Compound & Space group & Case & Method & Remark & Result & observed \\
\hline
L10 NiPd & - & sheared by +2.4% between the [100] and [001] axes & PBEsol & - & theoretical band gap 0.00 eV & - \\
Sc2AlN3 & C2/m & C2/m order with 39% unlike pairs & PBEsol & - & energy relative to the C2/m order with 44% unlike pairs 2.047 meV/atom & - \\
Rb$_2$PbCdCl$_6$ & P4/mmm & under 4.5 GPa & PBEsol & - & theoretical band gap 0.50 eV & - \\
In2GaN3 & P3m1 & -1.5% biaxial strain in the (0001) plane & PBEsol & - & volume 13.8 Å³ per atom & - \\
ordered Hf$_{0.5}$Zr$_{0.5}$O$_2$ & P2$_1$ & - & CHGNet 0.3.0 (machine-learned potential) & - & volume 11.5 Å³ per atom & - \\
CuO & P42/mmc & -1.2% biaxial strain in the (001) plane & WC & - & volume 10.6 Å³ per atom & unstrained CuO (C2/c): volume 10.13 Å³/atom (diffraction) \\
Sr$_2$HfGeO$_6$ & Fm$\bar{3}$m & - & WC & doubtful & hole mass (harmonic mean over directions) 1.163 m_e & - \\
SnSiO4 & F-43m & - & r2SCAN & - & electron effective mass 0.49 electron masses & - \\